1. Co4GeSi3 in R3, no. 146, under an applied pressure of 6 GPa: HSEsol theoretical band gap 0.00 eV
2. tetragonal yttrium oxyfluoride: HSE06@PBE theoretical band gap 6.66 eV; vs experiment: YOF (R-3m): band gap = 7.2 eV (powder)
3. GaInN3Sc in P3m1, no. 156: GW (G₀W₀@PBE) theoretical band gap 1.34 eV
4. Ge2O12SiSn3 in P2, no. 3: DFT-HSE06 theoretical band gap 4.03 eV
5. Li2NbO6Ta in C2, no. 5, ε_[001] = -1%, uniaxial: HSE06@PBE theoretical band gap 5.67 eV
6. Al2AsSb in R3m, -4.5% uniaxial strain along [0001]: WC theoretical band gap 0.40 eV
7. Ge5Si4Sn in Imm2, no. 44, biaxial ε_∥ = -2%, (001) plane: DFT-r2SCAN theoretical band gap 0.20 eV
8. Cd4SSe2Te in Pmm2, no. 25: HSE06@PBE theoretical band gap 1.09 eV
9. AlGaO3 in R3c, no. 161, +1.5% (10-10) biaxial strain, out-of-plane dimension fixed: DFT-PBE theoretical band gap 3.59 eV; vs experiment: AlGaO3 (alloy, R-3c): band gap = 6.45 eV (film, XPS energy-loss onset)
10. Ge5Pb3 in C222, no. 21: DFT-r2SCAN theoretical band gap 0.00 eV
11. hafnium oxide in P4_2/nmc, no. 137, ε_[001] = +2%, uniaxial: DFT-PBE theoretical band gap 4.60 eV; vs experiment: unstrained HfO2 (phase not stated): band gap = 5.68 eV (approximate value)
12. In8S2Se3Te3 in Pm, no. 6: PBE0@PBE theoretical band gap 1.57 eV
13. AlRu in R-3m, no. 166: DFT (LDA) theoretical band gap 0.00 eV; vs experiment: AlRu (Pm-3m): band gap = 0 eV (metallic, no gap)
14. PZT 50/50 in Pmm2, no. 25, biaxial ε_∥ = +1.5%, (010) plane: PBE0 theoretical band gap 4.08 eV
15. B2In2P3Sb in Cmm2, no. 35: DFT-PBEsol theoretical band gap 0.00 eV
16. CdIn4O8Zn in F-43m, no. 216: PBE0@PBE theoretical band gap 3.32 eV